DFT results

LAK gives Ag2 As1 F5 O1 (Imm2) (biaxially strained by +2% in the (001) plane, cell otherwise fixed) a calculated electronic band gap of 1.86 eV.
r²SCAN predicts that Ag1 As3 Ge2 (Imm2) has a volume per atom of 23.9 Å^3/atom.
GGA-PBEsol gives cubic CaSiO3 perovskite a volume per atom of 9.1 Å^3/atom. In the lab, CaSiO3 (P-1) shows a volume of 13.23 Å³/atom (diffraction).
HSE gives Ba1 H1 I1 S1 (P63mc) a formation energy of -1.47 eV/atom.
r²SCAN gives Mn1 O4 Sn1 (P21/c) a formation energy of -1.92 eV/atom.
HSEsol gives As2 La2 Mn1 S2 Zn1 (P-4m2) a magnetic moment of 0.00 μB/atom.
SevenNet-0 (machine-learned potential) gives Ag3 Au1 Sr4 (Pmm2) (remark: without LO-TO splitting) an ω_max(Γ) of 99 1/cm.
mBJ predicts that Li3 Nb1 O4 (I-42m) (remark: doubtful) has a conduction-band effective mass of 6.67 m_0.
rev-vdW-DF2 gives C1 S14 (R-3m) (at 1 GPa) a hole effective mass (harmonic mean over directions) of 2.925 m_0.
r²SCAN predicts that ordered Cs0.5Rb0.5HCl2 (I422) has a formation energy of -1.45 eV/atom.
r²SCAN+D3(BJ) predicts that S2 Se4 Sn2 Ta1 (C2/m) (+2.25% shear deformation between [010] and [100]) has a mean nearest-neighbour distance of 2.575 Å, a shortest bond length from S to its first coordination sphere of 2.553 Å and a longest center-to-vertex distance in the S coordination polyhedron of 2.610 Å.
MACE-MPA-0 (machine-learned potential) gives In1 Lu1 O3 (R3c) (in the unit cell of LuBiO3) a bulk modulus of 72 GPa.